Q: What does r2SCAN+U give for BaNp6F25 in R-3m?
A: The calculated band gap in the presence of spin-orbit coupling is 0.00 eV.

Task: estimate the r2SCAN meta-GGA result for SrPd2P2 in I4/mmm (remark: metallic, and in good metals electrons carry most of the heat).
Answer: electronic thermal conductivity κe at 300 K estimated using the Wiedemann-Franz law 31 W/(m K), B/G 2.11, longitudinal wave velocity 5.19 km s⁻¹, transverse wave speed cT 2.80 km s⁻¹, average sound velocity 3.12 km s⁻¹, characteristic Debye temperature Θ 357 K and minimal lattice thermal conductivity (k_min) 0.89 W/(m K)
Measurements on it find a Debye temperature of 302 K (single crystal, calorimetric, relaxation calorimetry).

Task: estimate the r2SCAN meta-GGA result for TiNiGa in P63/mmc.
Answer: average Bader charge of Ti 1.28 e, average Bader charge of Ni -0.85 e and average Bader charge of Ga -0.43 e

Task: estimate the r2SCAN+rVV10 shifted to the HSE06 gap result for TlPdI2Br6 in P1.
Answer: long-wavelength refractive index 2.90, ε_inf 8.40, RI at 589 nm 2.76, long-wavelength Δn 1.181, birefringence Δn at 589 nm 1.247 and direct absorption edge (α = 1 μm⁻¹) 1.17 eV

Task: estimate the r2SCAN+U result for LuWO4 in P2/c.
Answer: net spin moment 0.00 Bohr magnetons per atom

Q: What does r2SCAN meta-GGA give for Li3CrO4Cl in P4/nmm?
A: The EFG Vzz (Cr) is -2.19 ×10²¹ V/m², the EFG asymmetry parameter η at the Cr site is 0.00, the absolute value of the nuclear quadrupole coupling constant of chromium is 7.96 MHz, the highest pure quadrupole resonance frequency of chromium is 3.98 MHz, the EFG Vzz (Cl) is -1.38 ×10²¹ V/m² and the EFG asymmetry parameter η at the Cl site is 0.00.

Task: estimate the r2SCAN meta-GGA result for V5W2Mo in I4/mmm.
Answer: density of states at the Fermi level 1.06 per eV per atom

Task: estimate the r2SCAN meta-GGA result for MgGa2 in P63/mmc.
Answer: atomic volume 18.4 Å^3/atom
As measured, it has a volume of 19.01 Å³/atom (diffraction).